* KS (space group P6<sub>3</sub>/mmc): HSE theoretical smallest direct gap 2.669 eV
* α-Sn (space group Fd-3m): optB88-vdW theoretical bandgap 0.00 eV [experiment: band gap = 0 eV (at an unstated temperature)]
* Sn<sub>2</sub>PbC (space group I-42d): LDA elastic tensor component C<sub>33</sub> 98.57 GPa, elastic tensor component C<sub>44</sub> 59.65 GPa, highest zone-center phonon frequency of the computed cell 511.8 cm^-1, ν<sub>H</sub> 0.257, polycrystalline P-wave velocity 3.960 km s⁻¹, polycrystalline transverse sound velocity 2.266 km s⁻¹
* GeSi2 (space group P-3m1): LDA theoretical bandgap 0.45 eV
* Cd4ZnTe5 (space group Imm2): Stillinger-Weber (force field) mean atomic volume 32.8 Å³/atom
* AgHfNbO<sub>5</sub> (space group C2/c): GW (G0W0 from r2SCAN) theoretical bandgap 3.98 eV
* Cs<sub>2</sub>Na<sub>3</sub>LiP<sub>2</sub> (space group Pm): HSE crystallographic density D<sub>x</sub> 2.761 g/cm3, avg. NN distance r<sub>NN</sub> 2.995 Å, a 6.997 Å, unit cell dimension b 4.858 Å, lattice constant c 7.141 Å, angle between the a and c axes of the conventional cell 90.63 degrees
* ZnPb<sub>3</sub>Te<sub>4</sub> (space group R3m): r2SCAN+rVV10 (remark: doubtful: it includes the strain energy of another functional's geometry) formation energy -0.29 eV atom⁻¹
* CaIr<sub>3</sub>B (space group Pm-3m): optPBE-vdW lowest optical phonon frequency at Γ (imaginary shown as negative) 60.97 cm^-1
* TaWNb<sub>4</sub> (space group Cmmm): GGA-PBEsol Θ<sub>D</sub> (elastic) 260.8 K
* Ti<sub>4</sub>NiAu (space group P4/mmm): HSE density of states within about 0.2 eV of the Fermi energy 0.476 states/eV per atom
* Co<sub>2</sub>PtPdSi<sub>2</sub> (space group P4mm), uniaxial strain ε = +1.5% along [110]: HSE density of states within about 0.2 eV of the Fermi energy 0.351 states/eV per atom, energy relative to the unstrained structure 2.296 meV per atom, uniaxial stress σ (positive in tension) 3.958 GPa